Calculated properties

SevenNet-l3i5 (machine-learned potential) gives Mg2TaAlB8 (P6/mmm) a lowest Γ-point phonon frequency excluding acoustic modes (imaginary reported as negative) of 65.33 cm⁻¹.

MS0 gives Mg3Cu2In (P4/mmm) (+1.5% biaxial strain in the (001) plane, other dimensions held) (remark: doubtful: the k-mesh, or the interpolation on it, may be too coarse) a strain-induced change in total energy of 1.973 meV atom⁻¹ and an average of the two in-plane principal stresses (tension taken as positive) of 1.760 GPa.

DFT-LDA predicts that PtPb2 (Fm-3m) has a cell volume per atom of 24.8 Å³/atom.

DFT-LDA predicts that Rh₃Al (Pm-3m, No. 221) has a near-Fermi-level density of states (DOS, window half-width ≈ 0.2 eV) of 0.936 states/eV per atom and an average Fermi velocity of 3.324 10⁵ m/s.

r2SCAN meta-GGA gives Ta₂AlC (R3m, No. 160) (same cell size and shape as Ta₂InC) a lowest Γ-point phonon frequency excluding acoustic modes (imaginary reported as negative) of 118.4 cm⁻¹.

r²SCAN+rVV10 predicts that Sn3GeO4 (I4mm) has a cell volume per atom of 16.3 Å³/atom.

HSE06 hybrid DFT predicts that Ga2BAlN3Sb (Pm) has a near-Fermi-level density of states (DOS, window half-width ≈ 0.2 eV) of 0.042 states/eV per atom.

MACE-MPA-0 (machine-learned potential) gives Co5Al2In (I4/mmm) a Hill shear modulus of 82.65 GPa, an E_Hill of 213.1 GPa, a maximum zone-centre phonon frequency ω_max of the modelled cell of 338.1 cm⁻¹, an isotropic Poisson ratio (VRH) of 0.289, a longitudinal acoustic velocity (polycrystalline average) of 6.007 km s⁻¹ and an aggregate shear-wave velocity VS of 3.271 km s⁻¹.

PET-OMAD-S (machine-learned potential) gives InGaBP₃ (P6₃mc, No. 186) (-2% isotropic strain within the (0001) plane) a lowest Γ-point phonon frequency excluding acoustic modes (imaginary reported as negative) of 36.88 cm⁻¹.

DFT-LDA gives TiRuRhAl (F-43m, No. 216) an isotropic Poisson ratio (VRH) of 0.271, a longitudinal acoustic velocity (polycrystalline average) of 6.940 km s⁻¹, an aggregate shear-wave velocity VS of 3.891 km s⁻¹ and a Debye temperature from elastic constants of 543.6 K.

PET-OMAD-S (machine-learned potential) predicts that Zn₄S₃Se (P-4m2, No. 115) has a cell volume per atom of 20.0 Å³/atom.

PET-OMat-S (machine-learned potential) predicts that Pb₅S₂Se₂Te (R3m, No. 160) has a cell volume per atom of 29.8 Å³/atom.

In experiments on ScCo3B2 (P6/mmm), the volume is 10.27 Å³/atom (diffraction). DFT (PBEsol) predicts that ScCo₃B₂ (P6/mmm, No. 191) has a cell volume per atom of 9.9 Å³/atom.

r2SCAN meta-GGA gives BeZn₄SeTe₄ (Imm2, No. 44) (+0.5% isotropic strain within the (100) plane) a static εr of 10.1.

CHGNet 0.3.0 (machine-learned potential) gives PbSnTe₂ (R3m, No. 160) (ε_[1-100] = -1.2%, uniaxial) a cell volume per atom of 34.3 Å³/atom.

HSE06 hybrid DFT predicts that Ir2RhAl3 (Cmmm) has a heat of formation of -1.23 eV per atom.